Simulation summary

Ga2Mo2C (space group P63/mmc, #194) by DFT (r2SCAN) → unit-cell parameter a 3.051 Å, c-axis lattice parameter 17.97 Å, mass per unit volume 7.867 g/cc, average nearest-neighbour interatomic distance 2.251 Å; vs measured: a = 3.031, c = 18.11 Å
KCd2Ge2As3 (space group R-3m) by MACE-MPA-0 (machine-learned potential) → atomic volume 27.5 A^3/atom